BiSc3F6 (Cmcm) | r2SCAN+rVV10 | average volume per atom 18.4 Å³/atom
CsLi2As (I4_1/amd) | DFT (r2SCAN) | heat of formation -0.56 eV/atom
GaHfSbO6 (P-31c) | r2SCAN+rVV10 | computed bandgap 4.33 eV
YNbCo (P4/nmm) | DFT (r2SCAN) | heat of formation -0.07 eV/atom
TaNb4Fe4P4 (I4/m), (130)-oriented surface | DFT (r2SCAN) | surface energy per unit area 2.38 J m-2
GaTi3N2 (P6_3/mmc), (10-10)-oriented surface | DFT (r2SCAN) | surface energy per unit area 2.21 J m-2
CaPm2TlN (P4/mmm), (100) surface | r2SCAN+rVV10 | surface energy per unit area 1.19 J m-2
CoSi (P2_1/c), nonmagnetic calculation | DFT (r2SCAN) | average volume per atom 10.5 Å³/atom
CsRb2NaGe2Si2 (Pnma) | DFT (r2SCAN) | average volume per atom 35.2 Å³/atom
Fe4S3 (P-1) | r2SCAN+rVV10 | mass density 4.38 g/cm³ | ΔE vs. competing phases 93 meV per atom | E_coh 4.50 eV/atom | electronic density of states at the Fermi level N(E_F) 0.13 per eV per atom
Mg3SbP (P21212) | r2SCAN+rVV10 | computed bandgap 1.55 eV
CrNbO5 (P4/n) | r2SCAN+U+rVV10 | average volume per atom 12.7 Å³/atom
BiGa2OF7 (Imm2), (103)-oriented surface | DFT (r2SCAN) | surface energy per unit area 0.50 J m-2
CaO | DFT (r2SCAN) | heat of formation -3.22 eV/atom [expt.: formation enthalpy -635 kJ/mol (298 K, Kubaschewski thermochemical tables)]
Mn3Fe (Immm) | DFT (r2SCAN) | mass density 7.28 g/cm³ | ΔE vs. competing phases 47 meV per atom | E_coh 3.54 eV/atom | electronic density of states at the Fermi level N(E_F) 0.76 per eV per atom
Fe5AsN4 (I-4m2) | r2SCAN+rVV10 | total magnetic moment per atom 0.00 Bohr magnetons per atom